| Compound | Symmetry | Case | Functional | Remark | Result | experiment |
|---|---|---|---|---|---|---|
| orthorhombic YIrSe3 | Cmcm, No. 63 | - | r2SCAN | - | calculated bandgap energy 0.48 eV | - |
| ScMo2AlC2 | P63/mmc | - | r2SCAN | - | spectral width of the hyperbolic region 0.00 eV; chroma √(a*² + b*²) 3; L* colour parameter 71; redness (a*) 1; b* color value (+ yellow, − blue) 2; minimum principal-axis plasma energy ħω_p,min 2.44 eV | - |
| orthorhombic Li4Cu2S3 | Fmmm, No. 69 | - | HSE06 | - | calculated direct band gap 2.64 eV | - |
| tetragonal KCuZnS2 | I-4m2, No. 119 | - | r2SCAN | - | clamped-ion dielectric permittivity ε(∞) 5.04 | - |
| Hf2TlC | P63/mmc | - | PBEsol | - | phonon-limited electrical resistivity at 300 K in the lowest-resistivity direction 8.31 μΩ-cm; ρ_max/ρ_min over crystal directions 5.90; phonon-limited electrical resistivity at 77 K from the Ziman formula 1.87 μΩ-cm; phonon-limited (1/ρ)(dρ/dT) at T = 300 K 0.38 % per K; electron mean free time in the Drude model at 300 K 25.6 fs; Drude plasma frequency ω_p from PBEsol 4.08 eV | - |
| AgBiSeS | Cmc21 | - | r2SCAN+D4 | - | average volume per atom 25.9 Å3/atom | - |
| monoclinic K3CuMo2O8 | P21/c, No. 14 | - | r2SCAN | - | formation energy from the elements -2.04 eV atom⁻¹ | - |
| MgIn2Se4 | Fd-3m | - | r2SCAN | - | theoretical density 5.19 g/cm³; decomposition energy ΔE_d (compound minus competing phases) 23 meV per atom; cohesive energy per atom 3.29 eV atom⁻¹ | - |
| hexagonal Na3CoC3O3 | P-62m, No. 189 | - | HSE06 | - | calculated direct band gap 1.46 eV | - |
| InSnO3 | P-31m | - | r2SCAN | - | theoretical density 5.47 g/cm³; decomposition energy ΔE_d (compound minus competing phases) 77 meV per atom; cohesive energy per atom 4.53 eV atom⁻¹ | - |
| tetragonal BaSb4Te3 | P4/mmm, No. 123 | - | PBEsol | - | calculated bandgap energy 0.00 eV | - |
| trigonal Mg4Sb2O9 | P-3c1, No. 165 | - | r2SCAN | - | formation energy from the elements -2.38 eV atom⁻¹ | - |
| defect chalcopyrite Hg2GeSe4 | - | - | r2SCAN | - | effective mass of electrons 0.12 m_0 | - |
| cubic MgTeSe | P213, No. 198 | - | r2SCAN+rVV10 | - | theoretical density 5.00 g/cm³; decomposition energy ΔE_d (compound minus competing phases) 126 meV per atom; cohesive energy per atom 3.20 eV atom⁻¹ | - |
| orthorhombic CaAgBi | Pnma, No. 62 | - | r2SCAN | - | total magnetic moment per atom 0.00 μB per atom | - |
| triclinic Na4Sn4(C2O4)3F6 | P-1, No. 2 | - | an independent-particle absorption spectrum (r2SCAN, shifted to HSE06's gap) | - | optical birefringence at 589 nm 0.362; 589 nm refractive index 1.83; calculated absorption onset relative to the band gap 0.15 eV | - |
| tetragonal K3Li2Bi4 | I4/mmm, No. 139 | - | r2SCAN+rVV10, for the best-conducting or the mean polarisation | - | lowest plasmon energy ħω_p (highest-conductivity or averaged polarization) 3.95 eV | - |
| tetragonal Na4UO5 | I4/m, No. 87 | - | r2SCAN | - | average volume per atom 13.0 Å3/atom | - |
| MoZn9 | R3m | - | r2SCAN | the magnetic order is undecided | total magnetic moment per atom 0.04 μB per atom | - |
| monoclinic LiSi2P5 | C2/m, No. 12 | - | r2SCAN+rVV10 | - | Debye-averaged speed of sound 2.88 km/s; highest acoustic velocity v_max over all propagation directions 8.91 km/s; slowest speed of sound in any crystal direction 1.62 km/s; Z_ac (polycrystalline) 11.2 MRayl; Cahill's glass limit of the phonon thermal conductivity at 300 K 0.77 W/m-K | - |
| tetragonal Sr2IrH5 | I4mm, No. 107 | temperature: 600, doping: 20 | scattering in proportion to the density of states in r2SCAN with spin-orbit coupling | - | thermoelectric power for 10²⁰ electrons/cm³ at 600 K assuming a relaxation time inversely proportional to the density of states -215 μV K⁻¹; p-type Seebeck coefficient S (10²⁰ cm⁻³, 600 K, DOS-proportional scattering) 218 μV K⁻¹ | - |
| hexagonal NbVAs | P-62m, No. 189 | - | r2SCAN | - | total magnetic moment per atom 0.00 μB per atom | - |
| hexagonal YAcBr6 | P-6, No. 174 | temperature: 300 | Boltzmann equation in PET-MAD, on a structure that the potential relaxed and DFT didn't | - | off-diagonal fraction κ_OD/κ_L at 300 K (phonon Boltzmann transport, MLFF) 21 %; four-phonon scattering rate normalized to the total rate for heat-carrying phonons at 300 K (BTE with MLP force constants) 6 %; cutoff MFP giving half of the total lattice thermal conductivity at 300 K by the BTE with a machine-learned force field 11.5 nm | - |
| KBaBi2O6 | I-42m | - | r2SCAN+rVV10 | - | formation energy from the elements -1.73 eV atom⁻¹ | - |
| Fe2P-type Mn2P | - | - | r2SCAN | - | average volume per atom 12.4 Å3/atom | volume = 12.26 Å³/atom (diffraction) |
| AcRh3Ga2 | P6/mmm | - | r2SCAN+rVV10 | - | formation energy from the elements -0.86 eV atom⁻¹ | - |
| Pb4Bi | R-3m | - | r2SCAN+rVV10 | - | formation energy from the elements 0.04 eV atom⁻¹ | - |
| tetragonal Li2Pd3H3 | I4/mmm, No. 139 | - | r2SCAN with the coupling to phonons | - | γ (r2SCAN) 3.04 mJ/(mol K²) | - |
| tetragonal Sr2MgGe2 | P4/mbm, No. 127 | - | r2SCAN | - | average volume per atom 27.6 Å3/atom | - |
| orthorhombic SrMgF4 | Cmcm, No. 63 | - | HSE06 | - | calculated bandgap energy 8.69 eV | - |
| SrPbSb2 | P4/mmm | - | PBEsol | - | formation energy from the elements -0.47 eV atom⁻¹ | - |
| tetragonal RaRu2P2 | I4/mmm, No. 139 | - | PBEsol | - | electrical resistivity of a square nanowire 8 nm wide at 300 K 42.7 μΩ-cm | - |